With r2SCAN, we obtain for Th2CuAu3 (No. 191) a ΔE_f of -0.65 eV per atom.
Calculations on FeCu (No. 129) with r2SCAN yield a ΔE_f of 0.12 eV per atom. As measured, FeCu (alloy, Fm-3m) has a formation enthalpy of 0.1347 eV/atom (DSC heat of decomposition into Fe and Cu).
Calculations on Cu2InAlTe4 (I-42m) with HSE06+D3 yield a ΔE_f of -0.37 eV per atom.
With r2SCAN+rVV10, we obtain for LiIr2Te4 (No. 164) a ΔE_f of -0.48 eV per atom.